{"formula": "CuGaS2 (copper gallium sulfide)", "sg": "P4/mmm", "xc": "PBE", "volume [Å³/atom]": 16.2, "experiment": "CuGaS2 (I-42d): volume = 18.75 Å³/atom (diffraction)"}
{"formula": "ordered Ge0.2Si0.8", "sg": "R3m", "case": "+2% uniaxial strain along [0001]", "xc": "PBE", "volume [Å³/atom]": 21.3}
{"formula": "Nb2Mo2CP3", "sg": "P3m1", "xc": "PBEsol", "volume [Å³/atom]": 13.7}
{"formula": "Ba2SrHf3O9", "sg": "P4/mmm", "xc": "PBE", "volume [Å³/atom]": 14.5}
{"formula": "ordered W0.5Mo0.5O3", "sg": "P4mm", "xc": "PBE", "volume [Å³/atom]": 14.5}
{"formula": "ordered InP0.6As0.4", "sg": "R3m", "xc": "GFN1-xTB (tight binding)", "volume [Å³/atom]": 27.1}
{"formula": "diamond (carbon)", "xc": "PBEsol", "volume [Å³/atom]": 5.6, "experiment": "volume = 5.67 Å³/atom (293 K, diffraction)"}
{"formula": "SnSi3", "sg": "P-3m1", "case": "-0.5% biaxial strain in the (10-10) plane", "xc": "PET-OMat-S (machine-learned potential)", "volume [Å³/atom]": 23.8}
{"formula": "FeSi-type RuSi", "sg": "P213", "case": "+3.6% biaxial strain in the (001) plane", "xc": "SevenNet-0 (machine-learned potential)", "volume [Å³/atom]": 13.3}
{"formula": "Ba3HfTi2O9", "sg": "Amm2", "case": "+2.4% uniaxial strain along [001]", "xc": "PBEsol", "volume [Å³/atom]": 13.5}
{"formula": "HgSiBi2", "sg": "P3m1", "xc": "PBEsol", "volume [Å³/atom]": 33.9}
{"formula": "cubic double perovskite strontium chromium rhenium oxide", "xc": "PBEsol", "remark": "doubtful", "volume [Å³/atom]": 11.5}